crystal, symmetry, case, method, remark, result, expt.
corundum-type indium sesquioxide, R-3c, +2% (0001) biaxial strain, PBEsol+D3(BJ), without LO-TO splitting, highest zone-center phonon 579 cm⁻¹, "unstrained In2O3 (R-3c): highest zone-centre phonon = 590.3 cm⁻¹ (powder, room-temperature Raman scattering)"
NaHZnSiO4, P2_12_12_1, +1.5% (100) biaxial strain, PBE+D3(BJ), "doubtful: the k-points may have missed a band edge, or a crossing of bands", hole mass (harmonic mean over directions) 3.821 m_e, -
NaLiCr2F8, Immm, -, PBEsol, -, lattice constant a 6.055 Å; lattice constant b 6.562 Å; lattice constant c 7.147 Å; density 3.344 g/cm³; mean distance to the nearest neighbour 1.929 Å, -
niobium phosphide, Fm-3m, -, PBE, -, formation energy -0.6 eV per atom, -
HfGeSi2O8, Imm2, -, SevenNet-l3i5 (machine-learned potential), -, volume 10 Å³ per atom, -
zirconium(IV) sulfide, -, two-dimensional (2D) nanosheet, LDA, without LO-TO splitting, highest zone-center phonon 349 cm⁻¹, -
beta-tin(IV) nitride, P6_3/m, -, r2SCAN, -, volume 17 Å³ per atom, -
AlBP2, Pmm2, -, rev-vdW-DF2, -, volume 20 Å³ per atom, -
ZnCo3C, Pm-3m, -, LDA, -, density of states within about 0.2 eV of the Fermi level 0.812 states/eV per atom; spin polarisation near the Fermi level -54.15 %; shear modulus (Hill average) 129.5 GPa; Young's modulus (Hill average) 334.0 GPa; elastic constant C11 521.7 GPa; elastic constant C12 135.4 GPa, -
trigonal tellurium, -, -, LDA, -, bulk modulus 45 GPa, bulk modulus = 23 GPa (298 K)
Ni2GaAs, Pmc21, -, RPBE, -, calculated band gap 0.0 eV, -
KScHf2O6, Amm2, -, HSE06, -, calculated band gap 5.1 eV, -
Nb5MoC3As3, P3m1, -, PET-MAD-S 1.6 (machine-learned potential), -, formation energy -0.5 eV per atom, -
Ti2Fe4InAs, R-3m, -, PBE, -, calculated band gap 0.0 eV, -
zinc-blende ZnO, -, -4.5% (110) biaxial strain, Tersoff (force field), -, "energy relative to the unstrained cell 9.007 meV/atom; mean in-plane stress, positive in tension -1.865 GPa", -
hexagonal lanthanum(III) oxide, -, -, PBE, -, calculated band gap 3.9 eV, band gap = 5.8 eV (hexagonal)
MgCd2S2Se, P3m1, -1.6% biaxial strain in the (11-20) plane, HSE06@PBE, -, calculated smallest direct gap 1.980 eV, -
CrFeB8, P2/m, -1.5% uniaxial strain parallel to [100], PBEsol, -, longest distance from Cr to its first shell of neighbours 2.220 Å; mean transverse strain 0.255 %, -
InAs, P4/mmm, -, PBEsol+D3(BJ), -, volume 22 Å³ per atom, InAs (F-43m): volume = 27.79 Å³/atom (diffraction)
ZnGeN2, R-3m, -, LDA, -, electron effective mass 0.44 electron masses, -
ZrSi5N8, R-3m, -, MACE-MPA-0 (machine-learned potential), without LO-TO splitting, highest zone-center phonon 913 cm⁻¹, -
Ga2AlPAs2, Imm2, -, PBE, -, hole mass (harmonic mean over directions) 0.153 m_e, -
Sb2SeTe2, -, "two-dimensional (2D) nanosheet, uniaxial Δa/a_0 = +0.5%, with a the shortest lattice vector", PBEsol, doubtful, ionization energy 5.5 eV, -
HoCo3Ga2, P6/mmm, -, PBE, -, formation energy -0.4 eV per atom, -